First-principles data

rev-vdW-DF2 gives LiO2Br (Cmcm, No. 63) (at the lattice parameters of LiO2Cl) a shear modulus (Hill average) of 19.55 GPa, a Young's modulus (Hill average) of 51.05 GPa, a Poisson's ratio (Hill average) of 0.305, a longitudinal speed of sound in a polycrystal of 4.430 km/s and a transverse speed of sound in a polycrystal of 2.345 km/s.

DFT-PBEsol predicts that a two-dimensional (2D) nanosheet of TiSSe (uniaxial strain εyy = +4%, y in-plane and ⊥ shortest lattice vector) has a lowest optical phonon at the zone centre (negative if imaginary) of 135.7 cm⁻¹.

DFT (r2SCAN) gives GdRhGa (C2/m, No. 12) a density of states within about 0.2 eV of the Fermi level of 0.474 states/eV per atom, a spin polarisation near the Fermi level of -5.41 % and a largest spin moment on one atom of 6.823 μB.

MACE-MPA-0 (machine-learned potential) gives C8Br8O2Te2 (P-1, No. 2) (remark: doubtful: it includes the strain energy of another functional's geometry) a formation energy of 0.0 eV/atom.

WC predicts that ε-Fe3N (ferromagnetic alignment) has a largest spin moment on one atom of 1.860 μB. Measurements on Fe3N (P6322) find an ordered moment of 2.2 μB (powder, for Fe, 4.2 K, time-of-flight neutron diffraction).

HSE06@PBE predicts that Pb2ZrSnO6 (Pm) (+1.5% biaxial strain in the (001) plane) (remark: doubtful: the k-points may have missed a band edge, or a crossing of bands) has a calculated band gap of 3.6 eV.

DFT (r2SCAN) predicts that TaMoFe4 (P-3m1, No. 164) (+2.4% (0001) biaxial strain) has a calculated band gap of 0.0 eV.

r²SCAN+rVV10 predicts that MoSeTe (C2/m, No. 12) has an elastic Debye temperature of 196.6 K.